Simulation summary

1. monoclinic Ni5Co3Si8 (Pm): LDA near-Fermi-level density of states (DOS, window half-width ≈ 0.4 eV) 0.337 states/eV per atom
2. monoclinic GaInAsP (Cm), ε_biax = -2% in the (010) plane: PBEsol (remark: doubtful: the gap is so narrow that the bands may be inverted) electron effective mass m* 0.05 m_e
3. Tl5Bi3 (I4/mcm), +1.5% uniaxial strain along [100]: CHGNet 0.3.0 (machine-learned potential) elastic strain energy 0.146 meV atom⁻¹, axial stress under uniaxial loading (tensile positive) 0.087 GPa
4. Ga2AlSbAs2 (P3m1), -2% uniaxial strain along [11-20]: PBE strain averaged over the two transverse directions 0.473 %
5. trigonal ZnCu5 (P-3m1), biaxially strained by +2.4% in the (11-20) plane, cell otherwise fixed: PBE near-Fermi-level density of states (DOS, window half-width ≈ 0.2 eV) 0.292 states/eV per atom
6. tetragonal Hf2GeSiO8 (I-4): MACE-MPA-0 (machine-learned potential) G_Hill 96.47 GPa, VRH Young's modulus 252.9 GPa, single-crystal elastic constant C11 411.3 GPa, single-crystal elastic constant C12 168.2 GPa, single-crystal elastic constant C13 140.2 GPa, single-crystal elastic constant C33 312.0 GPa
7. rocksalt SnSe: PBEsol average volume per atom 26.2 Å³/atom; vs experiment: volume = 27.27 Å³/atom (diffraction)
8. orthorhombic ordered Sn0.25Ge0.75 (Cmcm): PET-OMat-S (machine-learned potential) average volume per atom 27.0 Å³/atom
9. trigonal ReMo2TiS8 (P3m1), at the lattice parameters of ZrMo2ReS8: LDA maximum spin magnetic moment on a single atom 0.001 μB
10. BiCr3F12 (Im-3m): PBE+U average volume per atom 16.9 Å³/atom
11. BaTaO3 (Pm-3m): MACE-MPA-0 (machine-learned potential) average volume per atom 14.1 Å³/atom
12. Ba2AlTaSe6 (P4/mmm): PET-OMat-S (machine-learned potential) bulk modulus B 57 GPa
13. tetragonal InPt2YP (P4/nmm): r2SCAN E_form -0.86 eV per atom
14. MoWSe3Te, nanosheet: LDA (remark: doubtful) electron affinity χ 4.18 eV
15. ZnSnN2 (P-6m2), +2% uniaxial strain along [1-100]: PBEsol elastic strain energy 2.103 meV atom⁻¹, axial stress under uniaxial loading (tensile positive) 2.647 GPa
16. Al4N2AsSb (P-42m): PBEsol average volume per atom 16.6 Å³/atom
17. orthorhombic CoNiMn2 (Pmm2): MEAM (force field) G_Hill 57.88 GPa, VRH Young's modulus 155.6 GPa, Hill-averaged Poisson ratio 0.344, longitudinal sound speed in the polycrystalline material 5.466 km/s, transverse sound velocity v_t of the polycrystalline aggregate 2.667 km/s, Θ_D (elastic) 394.0 K
18. trigonal Sc2GaB3Sb6 (P3m1): r2SCAN computed E_g 0.00 eV
19. hexagonal RhRu9 (P-6m2), ε_biax = +2.4% in the (0001) plane: GFN1-xTB (tight binding) average volume per atom 14.6 Å³/atom
20. monoclinic Bi2In2Co3 (C2/m): LDA net spin moment 0.37 Bohr magnetons per atom
21. Zr3S (R-3c): PBE average volume per atom 21.9 Å³/atom
22. rhombohedral ordered PbS0.5Se0.5 (R-3m): LDA (remark: doubtful: it includes the strain energy of another functional's geometry) E_form -0.55 eV per atom
23. tetragonal VHfN2 (P4/mmm), -1.2% [100] uniaxial strain: r2SCAN (remark: not the ground state) computed E_g 0.00 eV
24. monoclinic ZnHgCd2Se4 (Cm): Stillinger-Weber (force field) wavenumber of the lowest-lying optical phonon at the Brillouin zone centre (negative if imaginary) 59.97 1/cm
25. c-BP, ε_biax = -1.5% in the (001) plane: GW (G₀W₀@PBE) computed E_g 1.70 eV; vs experiment: unstrained BP (F-43m): band gap = 2.2 eV (powder, optical spectroscopy)
26. cubic Ca3AsSb (Pm-3m), +2.4% strain along the [110] axis, no transverse cell relaxation: GW (G₀W₀@PBE) computed E_g 0.84 eV
27. trigonal ZnMg2O3 (P-3m1), -2% [0001] uniaxial strain: rigid-ion Morse (force field) (remark: without LO-TO splitting) top zone-centre optical mode 724 1/cm
28. cubic HfCs2Cl6 (Fm-3m): PBE bulk modulus B 9 GPa
29. hexagonal Sn4Au8Eu3 (P6_3mc): PBE+U E_form -0.48 eV per atom
30. rhombohedral HfAl2SrO6 (R32): PBEsol computed direct band gap 3.722 eV
31. Heusler InMnNi2: PBE near-Fermi-level density of states (DOS, window half-width ≈ 0.2 eV) 0.697 states/eV per atom, average band velocity magnitude at E_F 4.527 10⁵ m/s, spin polarization near the Fermi level -35.33 %, maximum spin magnetic moment on a single atom 3.542 μB; vs experiment: ordered moment = 3.7 μB (for Mn, 15 K, XMCD)
32. trigonal MoV2TaCN3 (P3m1), ε_biax = +2.4% in the (0001) plane: LDA (VWN) D(E_F) 0.299 states/eV per atom